First-principles data

Crystal	Space group	Case	Functional	Result	experiment
Co2Pt2Ni3	R-3m	-2.4% uniaxial strain along [1-100]	GGA-PBEsol	lattice parameter along the a axis 2.562 Å; lattice parameter c 43.44 Å; density 13.57 g/cm³; avg. NN distance rNN 2.473 Å; min. Pt–1NN distance 2.562 Å; longest Pt bond length in the first coordination shell 2.642 Å	-
Pb₃SnZnTe₅ (lead tin zinc telluride)	R3m	-	GGA-PBEsol	lattice parameter along the a axis 4.422 Å; lattice parameter c 54.27 Å; density 7.826 g/cm³; avg. NN distance rNN 3.091 Å	-
BaPtN	P42/mmc	-	r²SCAN	lattice parameter along the a axis 3.862 Å; lattice parameter c 8.434 Å; density 9.148 g/cm³; avg. NN distance rNN 2.240 Å	-
C₁₆Co₃CrNO₁₄	P2₁/m	at 6 GPa	r2SCAN+rVV10	lattice parameter along the a axis 8.018 Å; b-axis length 9.610 Å; lattice parameter c 10.81 Å; density 2.628 g/cm³; avg. NN distance rNN 1.219 Å; min. Co–1NN distance 1.733 Å	-
Y₆FeSb₂ (yttrium iron antimonide)	P6̄2m	-	GGA-PBEsol	lattice parameter along the a axis 8.118 Å; lattice parameter c 4.079 Å; density 5.940 g/cm³; avg. NN distance rNN 3.018 Å	a = 8.158, c = 4.193 Å (diffraction)
RhCo3Ni2	Amm2	+1.2% biaxial strain in the (001) plane	GGA-PBEsol	lattice parameter along the a axis 4.086 Å; b-axis length 7.637 Å; lattice parameter c 4.302 Å; density 9.825 g/cm³; avg. NN distance rNN 2.475 Å; min. Ni–1NN distance 2.459 Å	-
Ni-Cu-Al compound NiCuAl₂	Imm2	-	r²SCAN	lattice parameter along the a axis 2.746 Å; b-axis length 7.803 Å; lattice parameter c 4.733 Å; density 5.771 g/cm³; avg. NN distance rNN 2.483 Å; min. Al–1NN distance 2.478 Å	-
NiPtO₄ (nickel platinum oxide)	P3̄m1	-	r2SCAN+rVV10	lattice parameter along the a axis 2.963 Å; lattice parameter c 25.15 Å; density 8.279 g/cm³; avg. NN distance rNN 1.958 Å; min. Pt–1NN distance 2.000 Å; longest Pt bond length in the first coordination shell 2.001 Å	-
C2N2S	Pbca	+2% biaxial strain in the (100) plane	r2SCAN+D3(BJ)	lattice parameter along the a axis 6.472 Å; b-axis length 12.49 Å; lattice parameter c 8.598 Å; density 1.607 g/cm³; avg. NN distance rNN 1.264 Å; min. N–1NN distance 1.157 Å	C2N2S (Pbca): a = 6.87, b = 12.84, c = 8.56 Å (diffraction, on the paper's own axes)
ScFeO₃ (scandium iron oxide)	R3̄c	-	r²SCAN	lattice parameter along the a axis 5.346 Å; lattice parameter c 12.98 Å; density 4.614 g/cm³; avg. NN distance rNN 2.000 Å	-
La2Pt3Hg3	Amm2	-2.4% biaxial strain in the (001) plane	r²SCAN	lattice parameter along the a axis 4.463 Å; b-axis length 6.020 Å; lattice parameter c 13.61 Å; density 13.30 g/cm³; avg. NN distance rNN 2.865 Å; min. Pt–1NN distance 2.780 Å	-
WO₂ (tungsten(IV) oxide)	Fm3̄m	-	r²SCAN	lattice parameter along the a axis 4.918 Å; density 12.05 g/cm³; avg. NN distance rNN 2.130 Å	WO2 (P21/c): density = 11 g/cm³
Ba4Al6O12Te	I-43m	-	r²SCAN	lattice parameter along the a axis 9.605 Å; density 3.863 g/cm³; avg. NN distance rNN 1.999 Å	-
Ti-W-Al compound TiW₂Al₅	P4/mmm	+1% uniaxial strain along [110]	r²SCAN	lattice parameter along the a axis 3.889 Å; lattice parameter c 8.053 Å; density 7.503 g/cm³; avg. NN distance rNN 2.737 Å; min. Ti–1NN distance 2.737 Å; longest Ti bond length in the first coordination shell 2.802 Å	-
SiGe₇	P4̄m2	-1.5% uniaxial strain along [001]	r²SCAN	lattice parameter along the a axis 4.006 Å; lattice parameter c 11.10 Å; density 5.003 g/cm³; avg. NN distance rNN 2.431 Å; min. Ge–1NN distance 2.410 Å; longest Ge bond length in the first coordination shell 2.448 Å	-
Ba-Rh-Pd-Sn compound Ba₂RhPdSn₄	Amm2	+3% biaxial strain in the (100) plane	r²SCAN	lattice parameter along the a axis 7.522 Å; b-axis length 4.542 Å; lattice parameter c 13.16 Å; density 7.085 g/cm³; avg. NN distance rNN 2.946 Å; min. Pd–1NN distance 2.774 Å	-
Sr2ZrSnO6	P21/c	-	r²SCAN	lattice parameter along the a axis 5.769 Å; b-axis length 5.790 Å; lattice parameter c 9.991 Å; density 5.862 g/cm³; avg. NN distance rNN 2.164 Å; angle between the a and c axes of the conventional cell 125.2 deg	-
BaVO3	Pm-3m	+1.5% uniaxial strain along [111]	GGA-PBEsol	lattice parameter along the a axis 3.910 Å; density 6.566 g/cm³; avg. NN distance rNN 2.114 Å; min. Ba–1NN distance 2.748 Å; longest Ba bond length in the first coordination shell 2.781 Å; avg. transverse strain εT -0.310 %	unstrained BaVO3 (Pm-3m): a = 3.943 Å (295 K, Rietveld analysis of diffraction data)
Ge₂Sn₃ZnO₆	P4mm	at 2 GPa	r2SCAN+rVV10	lattice parameter along the a axis 3.720 Å; lattice parameter c 12.91 Å; density 6.159 g/cm³; avg. NN distance rNN 2.082 Å; min. Ge–1NN distance 2.081 Å; longest Ge bond length in the first coordination shell 2.087 Å	-
CuNbN2	R-3m	-	HSE	lattice parameter along the a axis 3.134 Å; lattice parameter c 17.38 Å; density 6.216 g/cm³; avg. NN distance rNN 1.913 Å	a = 3.142, c = 17.385 Å (powder)
Cd₂InSbO₆	R3	+0.75% uniaxial strain along [0001]	HSE	lattice parameter along the a axis 5.535 Å; lattice parameter c 14.27 Å; density 7.336 g/cm³; avg. NN distance rNN 2.053 Å; min. Sb–1NN distance 1.982 Å; longest Sb bond length in the first coordination shell 2.011 Å	unstrained Cd2InSbO6 (rhombohedral Mg3TeO6 type, R-3): density = 7.01 g/cm³ (X-ray density)
V-Mn-Co compound V₆MnCo	Cmmm	+1.5% biaxial strain in the (010) plane	r²SCAN	lattice parameter along the a axis 5.893 Å; b-axis length 17.25 Å; lattice parameter c 5.893 Å; density 6.977 g/cm³; avg. NN distance rNN 2.520 Å; min. Co–1NN distance 2.537 Å	-
C2H7NS	Cc	at 3 GPa	HSE06+D3	lattice parameter along the a axis 5.016 Å; density 1.423 g/cm³; avg. NN distance rNN 1.139 Å; min. C–1NN distance 1.089 Å; longest C bond length in the first coordination shell 1.092 Å; volumetric strain -12.82 %	C2H7NS (Cc): a = 5.187, b = 9.311, c = 8.847 Å (193 K, X-ray diffraction, on the paper's own axes)
Fe-Al compound Fe₄Al	I4/m	-	GGA-PBEsol	lattice parameter along the a axis 5.478 Å; lattice parameter c 3.821 Å; density 7.253 g/cm³; avg. NN distance rNN 2.427 Å	-
Zr2CoNiSi2	C2/m	+1.5% uniaxial strain along [100]	r²SCAN	lattice parameter along the a axis 9.773 Å; b-axis length 3.579 Å; lattice parameter c 5.087 Å; density 6.649 g/cm³; avg. NN distance rNN 2.467 Å; min. Co–1NN distance 2.318 Å	-
β-iron monoboride	-	-	GGA-PBEsol	lattice parameter along the a axis 5.354 Å; b-axis length 2.940 Å; lattice parameter c 3.969 Å; density 7.086 g/cm³; avg. NN distance rNN 1.958 Å	a = 5.493 Å (polycrystal, XRD, on the paper's own axes), density = 6.75 g/cm³
MgHg₂Hf₃Ti₃Ag₃	Cmm2	-	r²SCAN	lattice parameter along the a axis 4.350 Å; b-axis length 13.08 Å; lattice parameter c 8.068 Å; density 10.33 g/cm³; avg. NN distance rNN 2.890 Å; min. Mg–1NN distance 2.827 Å	-
Ti-Rh-Co-Ir compound Ti₃RhCo₄Ir₄	P2/m	-	r²SCAN	lattice parameter along the a axis 5.305 Å; b-axis length 3.770 Å; lattice parameter c 8.417 Å; density 12.95 g/cm³; avg. NN distance rNN 2.598 Å; angle between the a and c axes of the conventional cell 107.6 deg	-
CsSnI2Br	Pmmm	started as Pmmm	r²SCAN	lattice parameter along the a axis 4.576 Å; b-axis length 5.756 Å; lattice parameter c 8.405 Å; density 4.390 g/cm³; avg. NN distance rNN 3.268 Å; shortest interatomic distance involving Sn 2.878 Å	-
C₆H₁₀O₆	C2	at 6 GPa	r2SCAN+D3(BJ)	lattice parameter along the a axis 14.19 Å; b-axis length 3.866 Å; lattice parameter c 6.434 Å; density 1.868 g/cm³; avg. NN distance rNN 1.132 Å	-
Cr₃CP	Cmcm	spins ferromagnetic	GGA-PBEsol	lattice parameter along the a axis 2.860 Å; b-axis length 9.820 Å; lattice parameter c 7.245 Å; density 6.495 g/cm³; avg. NN distance rNN 1.999 Å	Cr3CP (Cmcm): a = 3.051, b = 9.702, c = 7.295 Å (on the paper's own axes)
GeCl₃	R3̄	at 2 GPa	HSE06+D3	lattice parameter along the a axis 6.057 Å; lattice parameter c 20.41 Å; density 2.750 g/cm³; avg. NN distance rNN 2.114 Å; min. Ge–1NN distance 2.114 Å; longest Ge bond length in the first coordination shell 2.114 Å	-